Calculated properties

When a substitutional arsenic impurity at the carbon site (site 6 of 6) in TiSiC₂ (P3m1) (1 in 18) is calculated with GGA-PBEsol, the max. atomic spin moment m_s is 0.101 μ_B.

We ran r²SCAN on a (010) slab of TiTa₂NbO₈ (Imm2) (3.4 Å film) (remark: doubtful) and found that its max. atomic spin moment m_s is 0.818 μ_B.

We ran rev-vdW-DF2 on a nanosheet of PbNiI₄ (C2/m) (2 layers) and found that its max. atomic spin moment m_s is 1.246 μ_B.

When a (100) slab of MnFeNi₂ (I4̄m2) (7.0 Å film) is calculated with GGA-PBEsol (remark: not the ground state), the max. atomic spin moment m_s is 3.555 μ_B.

We ran GGA-PBEsol on HfV₂TiO₈ (Pm) (remark: doubtful) and found that its max. atomic spin moment m_s is 1.007 μ_B.

We ran LDA on ramsdellite manganese(IV) oxide (Pnma) (remark: not the ground state) and found that its max. atomic spin moment m_s is 2.361 μ_B. When MnO2 (P42/mnm) is measured, the ordered moment is 2.34 μB (for Mn).

When Rb₃Cr₂Cl₉ (P6₃/mmc) is calculated with GGA-PBEsol, the max. atomic spin moment m_s is 2.547 μ_B.

When LiCrSSe (R3m) is calculated with WC, the max. atomic spin moment m_s is 2.776 μ_B.